First-principles data

## ordered Hf0.6Zr0.4S2 (space group C2/m)
HSE06@PBE results
computed minimum direct energy gap: 1.860 eV

## AlIn2N6Sc3 (space group C2/m), under biaxial strain of +1.5% in the (001) plane
DFT (LDA) results
computed minimum direct energy gap: 1.743 eV

## Al2O8TaV (space group P2), using the Al2TaNbO8 cell parameters
DFT-PBE results
computed minimum direct energy gap: 1.835 eV

## Na2ZnSiO4 (space group C2221)
DFT (LDA) results
computed minimum direct energy gap: 3.351 eV

## GeO8Zr3 (space group I-42m)
DFT-PBE results
computed minimum direct energy gap: 4.142 eV

## HgBr (mercury monobromide) (space group I4/mmm), +0.8% uniaxial deformation along [100]
DFT-r2SCAN results
computed minimum direct energy gap: 2.871 eV

## AlBN2 (space group Cm), under biaxial strain of -1% in the (001) plane
r2SCAN+rVV10 results
computed minimum direct energy gap: 3.293 eV

## ordered Mg0.25Zn0.25Cd0.5O (space group Cmc2_1)
SCAN results
computed minimum direct energy gap: 0.947 eV

## ordered Ba0.5Ca0.5ZrO3 (space group P4/mmm)
AM05 results
computed minimum direct energy gap: 3.486 eV

## WS2 (tungsten(IV) sulfide), free-standing 2D crystal
HSE06@PBE results
computed minimum direct energy gap: 2.556 eV

## InGaAl6N8 (space group C2/m)
HSE06@PBE results
computed minimum direct energy gap: 4.421 eV

## γ-MgH2 (space group Pbcn), +2% biaxial strain in the (001) plane
GW (G0W0@PBEsol) results
computed minimum direct energy gap: 5.513 eV

## Cd7S5Se2 (space group I-4m2)
DFT (LDA) results
computed minimum direct energy gap: 0.607 eV

## TeSO6 (space group R-3), at 3 GPa
GW (G0W0@PBEsol) results
computed minimum direct energy gap: 3.023 eV

## ordered In0.75Al0.25N (space group C2/m), -1% uniaxial deformation along [001]
DFT-PBEsol results
computed minimum direct energy gap: 1.377 eV

## 33R-SiC (space group R3m), -0.8% uniaxial strain along [0001]
DFT-r2SCAN results
computed minimum direct energy gap: 3.579 eV
expt.: unstrained SiC (cubic, F-43m): smallest direct gap 6.0 eV (300 K)

## CeO2 (space group P42/mnm)
DFT-PBE results
computed minimum direct energy gap: 2.034 eV
expt.: CeO2 (fluorite, Fm-3m): smallest direct gap 3.37 eV (powder, diffuse reflectance)

## ordered AlSe0.5S0.5 (space group P-6m2), -2.25% (0001) biaxial strain, out-of-plane dimension fixed
DFT-HSE06 results
computed minimum direct energy gap: 3.055 eV

## Ge2SeTe, sheet, -2% uniaxial strain in its plane, at right angles to a shortest lattice vector
LDA+SOC results
computed minimum direct energy gap: 0.644 eV

## Ga2LaLuO6 (space group I-42m)
DFT-HSE06 results
computed minimum direct energy gap: 5.352 eV

## O6PbSr2Ti (space group P4/mmm)
DFT-PBE results
computed minimum direct energy gap: 1.220 eV

## litharge (plumbous oxide)
GLLB-SC results
computed minimum direct energy gap: 3.741 eV
expt.: smallest direct gap 2.84 eV (300 K, optical absorption)

## AlInO3 (space group R32), using the InGaO3 cell parameters
DFT-PBE results
computed minimum direct energy gap: 2.066 eV

## Ge6STe5 (space group P1), +1.5% (001) biaxial strain, out-of-plane dimension fixed
HSE06@PBE results
computed minimum direct energy gap: 0.930 eV